[DFT-r2SCAN] GaN, (110) film, about 8 Å thick: electron affinity = 3.85 eV
[DFT-PBE] Ni3Fe (I4/mmm): magnetic moment = 1.15 μB per atom; vs experiment: Ni3Fe (Pm-3m): saturation moment per atom = 1.183 μB (magnetic induction)
[optB88-vdW] 1T-PtSe2 (P-3m1): density of states within about 0.4 eV of the Fermi level = 0.248 states/eV per atom
[PBE0@PBE] CsZnBP2O8 (P-1): computed band gap = 8.10 eV
[LDA (VWN)] cubic ZnMn (Pm-3m, cubic): magnetic moment = 1.37 μB per atom
[DFT (LDA)] NiAs-type chromium antimonide, (10-10) slab, film 10.4 angstroms in thickness (remark: doubtful: it includes the strain energy of another functional's geometry): surface energy = 1.23 J/m²
[MACE-MPA-0 (machine-learned potential)] cubic GaCoFeMn (F-43m, cubic), neutral antisite Fe on the Co sublattice, 32-site supercell, all Δμ = 0 relative to the elemental phases: formation energy = 0.31 eV
[DFT-PBEsol] Zn2MgTe3, (100) surface slab, roughly 11 Å in thickness, a {110} face of the cubic parent, outermost tellurium substituted with sulfur: ionization energy = 5.41 eV
[DFT-PBE] monoclinic GaAlIn2N4 (Pm, monoclinic), neutral In self-interstitial, supercell size: 32 atoms: computed widest gap near the Fermi level = 0.712 eV, computed gap between filled and empty levels = 0.000 eV
[PET-MAD-S 1.6 (machine-learned potential)] NiAs-type PbPt: volume = 22.5 Å³ per atom; vs experiment: volume = 21.49 Å³/atom (diffraction)
[DFT-PBEsol] tetragonal AlRu2Ta (P4/mmm, tetragonal), (110) slab, film 4.4 angstroms in thickness (remark: doubtful: it includes the strain energy of another functional's geometry): surface energy = 2.69 J/m²
[DFT-PBE] tetragonal zirconium germanate (ZrGeO4) (I4_1/a, tetragonal), (001) slab, film 8.0 angstroms in thickness: surface energy = 0.84 J/m²